| formula | symmetry | system | theory | cell volume per atom [Å³ per atom] | observed |
|---|---|---|---|---|---|
| SrPdSn3 | I4mm | - | AM05 | 26.1 | volume = 25.77 Å³/atom (diffraction) |
| tantalum oxide (Ta₂O₅) | Pbam, orthorhombic | +1% uniaxial strain along [100] | PBEsol | 17.5 | unstrained Ta2O5 (Pmmm): volume = 12.73 Å³/atom (diffraction) |
| ordered Hg₀.₂Zn₀.₈S₀.₆Se₀.₄ | Imm2, orthorhombic | - | r2SCAN | 22.0 | - |
| zirconium cobalt germanide (ZrCo₆Ge₆) | P6/mmm, hexagonal | - | PBEsol | 12.8 | volume = 13.32 Å³/atom (diffraction) |